Computed values

Ti2Cu2WRu3 (P4mm) by rMS-RPBEl → cell volume per atom 13.9 Å³/atom
Dy2Pd3ZnSi4 (P-4m2) by r2SCAN meta-GGA → cell volume per atom 17.2 Å³/atom
NbPt5Zn2 (I4/mmm), biaxially strained by -2% in the (001) plane by DFT (PBEsol) → cell volume per atom 14.5 Å³/atom
Y2Cu2In (P4/mbm) by r2SCAN meta-GGA → cell volume per atom 21.1 Å³/atom
Na2Li2SeTe (P4mm) by vdW-DF3-opt1 → cell volume per atom 22.1 Å³/atom
C6H4ClN3 (P-1), under 1 GPa pressure by rVV10 → cell volume per atom 9.9 Å³/atom [experiment: C6H4ClN3 (P-1) at ambient pressure: volume = 10.63 Å³/atom (100 K, diffraction)]
Sc2CI2 (R-3m), initially R-3m by HSE06+D3 → cell volume per atom 23.3 Å³/atom
C12H16CdN2S8 (C2/m) by r²SCAN+D3(BJ)-ATM → cell volume per atom 13.7 Å³/atom